{"compound": "orthorhombic As3 Ga2 In3 P2", "space_group": "Imm2", "system": "-3.6% biaxial strain in the (010) plane", "method": "hybrid DFT (HSE06)", "maximum first-shell P–neighbour separation r_max [Å]": 2.534, "strain along the (010) plane normal [%]": 2.670}
{"compound": "tetragonal Cu1 Sb3 Ti2", "space_group": "P-4m2", "method": "DFT (r2SCAN)", "volume per atom [A^3/atom]": 19.8, "experiment": "volume = 22.18 Å³/atom (diffraction)"}
{"compound": "tetragonal Co1 Hg4 Y5", "space_group": "P4/mmm", "method": "hybrid DFT (HSE06)", "total magnetic moment per atom [μB/atom]": 0.07}
{"compound": "orthorhombic Al1 Cu3 Pt2 Ta1 Ti1", "space_group": "Pmm2", "system": "-2% biaxial strain in the (001) plane", "method": "DFT (r2SCAN)", "cell length a [Å]": 3.783, "b-axis length [Å]": 3.828, "length of lattice vector c [Å]": 7.803, "crystallographic density D_x [g cm⁻³]": 12.29, "mean distance to the closest neighbouring atom [Å]": 2.597, "minimum distance from Al to its nearest neighbors [Å]": 2.577}
{"compound": "monoclinic Al4 As8 B3 Ga1", "space_group": "Cm", "method": "DFT (r2SCAN)", "E_f [eV/atom]": -0.21}
{"compound": "VAg3", "space_group": "I4/mmm", "method": "DFT (r2SCAN)", "remark": "not the ground state; doubtful", "length of lattice vector c [Å]": 8.194}
{"compound": "orthorhombic Cu1 Mo1 Ti6", "space_group": "Pmmm", "method": "EAM (force field)", "remark": "doubtful: it relaxed to a cell whose proportions differ from the given one's by over 8%", "volume per atom [A^3/atom]": 16.7}
{"compound": "trigonal Al3 Cu3 S5 Se1", "space_group": "P31m", "method": "DFT (r2SCAN)", "volume per atom [A^3/atom]": 16.9}
{"compound": "monoclinic C3H9ClSi", "space_group": "P2_1/m", "system": "at 8 GPa", "method": "r2SCAN+D3(BJ)", "calculated direct band gap [eV]": 6.620}
{"compound": "beta1-Ni3Si", "system": "+2% biaxial strain in the (110) plane, other dimensions held", "method": "hybrid DFT (HSE06)", "calculated electronic band gap [eV]": 0.00, "experiment": "unstrained Ni3Si (Pm-3m): band gap = 0 eV (metallic, no gap)"}
{"compound": "cubic Br3 Cs1 Mn1", "space_group": "Pm-3m", "system": "on the lattice of CsMnCl3", "method": "DFT (PBEsol)", "remark": "doubtful", "conduction-band effective mass [m0]": 4.42}
{"compound": "tetragonal As2 In5 N3", "space_group": "I4/mmm", "system": "at 12 GPa", "method": "PET-OMAD-S (machine-learned potential)", "remark": "doubtful: it relaxed to a cell whose proportions differ from the given one's by over 8%", "volume per atom [A^3/atom]": 15.7}